First-principles data

chalcopyrite CuFeSe2 by r²SCAN, averaged at 300 K → average hole effective mass 0.81 mₑ
Ra2CuSbF2 (P63/mmc) by GGA-PBEsol → V/N 26 Å3/atom
Sb2O3 (P42/nmc, No. 137) by r²SCAN+rVV10 → incompressibility 33 GPa [experimental value: Sb2O3 (Pccn): bulk modulus 27 GPa (powder, high-pressure X-ray diffraction)]
CaMn2As2 (P-3m1, No. 164), start: r²SCAN by spin-polarised G₀W₀@r²SCAN → lowest empty d level relative to the conduction band minimum (G0W0 on top of r²SCAN) 0.00 eV
LiSc2Al (Fm-3m, No. 225) by PBEsol with the coupling to phonons → Sommerfeld coefficient 10.25 mJ/(mol K²)
Ba2PdHg (Amm2, No. 38) by GGA-PBE → V/N 36 Å3/atom
Rb4V2O7 (P-3m1) by r²SCAN → m*_DOS,e 8.82 mₑ, m*_e along the lightest axis 5.33 mₑ, m*_e along the heaviest axis 6.51 mₑ, CB to CB+1 separation ΔE at the CBM k-point 0.24 eV, valence-band DOS effective mass 5.46 mₑ, smallest principal effective mass of holes 2.50 mₑ
WSeBr4 (I4) by r²SCAN+D4 → V/N 32 Å3/atom